Simulation summary

formula & symmetry & system & theory & remark & formation energy from the elements [eV per atom] & measured \\
\hline
Co₂Gd & F4̄3m, No. 216 & - & PET-OMat-S (machine-learned potential) & - & -0.2 & - \\
NbTaC₂ & P6̄m2, No. 187 & - & PET-OMAD-S (machine-learned potential) & - & -0.6 & - \\
La2Se3 & R-3m & - & PET-OMat-S+D3(BJ) (machine-learned potential) & - & -1.9 & La2Se3 (I-43d): formation enthalpy -933.5 kJ/mol, or -1.935 eV/atom \\
Nb₂TiSi₆ & C222, No. 21 & - & PET-OMat-S (machine-learned potential) & - & -0.5 & - \\
stannite copper cadmium tin selenide & I4̄2m, No. 121 & - & PET-OMAD-S+D3(BJ) (machine-learned potential) & - & -0.3 & - \\
Ta2HfNbCo6Al2 & P3m1 & - & DFT-r2SCAN & doubtful: it includes the strain energy of another functional's geometry & -0.3 & - \\
Li6Mn2O7 & C2/m & - & PBE+U & - & -2.1 & - \\
Al₂GaIn₂As₅ & Cm, No. 8 & - & PET-OMAD-S (machine-learned potential) & - & -0.3 & - \\
Hf₂GeSiTe₂ & P4̄m2, No. 115 & - & DFT-PBE & doubtful: it relaxed to a cell whose proportions differ from the given one's by over 8% & -0.7 & - \\
SnPb₇S₄Se₄ & Cmmm, No. 65 & - & DFT-r2SCAN & doubtful: it includes the strain energy of another functional's geometry & -0.6 & - \\
MgBaB₈ & Pmn2₁, No. 31 & - & RPBE & doubtful: it includes the strain energy of another functional's geometry & 0.0 & - \\
WMoSe3Te & P3m1 & - & PBE+D3(BJ) & - & -0.5 & - \\
Ga₇P₄Sb₃ & Cm, No. 8 & Cm-type order, 33% pairs of dissimilar atoms & PET-OMAD-S+D3(BJ) (machine-learned potential) & - & -0.2 & - \\
TiNbAl2 & P4/mmm & - & PET-OMat-S (machine-learned potential) & - & -0.4 & - \\
InPNi₂O₆ & R3, No. 146 & - & DFT-PBE & doubtful: it includes the strain energy of another functional's geometry & -1.3 & - \\
Ru₄SiGe₃ & R3, No. 146 & - & SevenNet-l3i5 (machine-learned potential) & - & -0.4 & - \\
AuSc₃N & Pm3̄m, No. 221 & - & DFT-PBEsol & doubtful: it includes the strain energy of another functional's geometry & -1.3 & - \\
Zn₆Te₅Se & P31m, No. 157 & - & MACE-MPA-0 (machine-learned potential) & - & -0.5 & - \\
CaF₂ (calcium difluoride) & P4/mmm, No. 123 & - & SevenNet-l3i5+D3(BJ) (machine-learned potential) & - & -3.8 & CaF2 (Fm-3m): formation enthalpy -1220 kJ/mol (298 K) \\
C15 Pd₂Ca & Fd3̄m, No. 227 & - & DFT-PBEsol & - & -0.7 & - \\
ZrSi₃C₄ & P3m1, No. 156 & - & DFT (LDA) & - & -0.1 & - \\
HfPbBa₂O₆ & P4/mmm, No. 123 & - & DFT-r2SCAN & doubtful: it includes the strain energy of another functional's geometry & -2.8 & - \\
Fe3Co2Mn & Cmmm & - & MACE-MPA-0 (machine-learned potential) & - & 0.0 & - \\
HfTiVN3 & I4mm & - & DFT-PBEsol & - & -1.7 & - \\
AlGaIn₂Se₆ & Cm, No. 8 & - & DFT-r2SCAN & - & -0.7 & - \\
In6As5Sb & Pm & - & DFT-PBE & - & -0.2 & - \\
TaSiCSn & P3m1, No. 156 & - & rev-vdW-DF2 & - & 0.5 & - \\
Nb₂Se₅ & P2/m, No. 10 & - & DFT-PBE & - & -0.4 & - \\
Ga₆Fe₆Zr & Immm, No. 71 & - & DFT-PBE & - & -0.3 & - \\
GaAlIn₂S₆ & P6̄m2, No. 187 & - & SevenNet-0 (machine-learned potential) & - & -0.6 & - \\
GaIn₂As₃ & P3m1, No. 156 & P3m1-type order, 33% pairs of dissimilar atoms & DFT-PBEsol & doubtful: it includes the strain energy of another functional's geometry & -0.2 & - \\
delta-V2O5 & C2/c & - & DFT-PBE & - & -2.2 & V2O5 (Pmmn): formation enthalpy -1551 kJ/mol (powder, 298 K, standard enthalpy quoted from the CRC Handbook) \\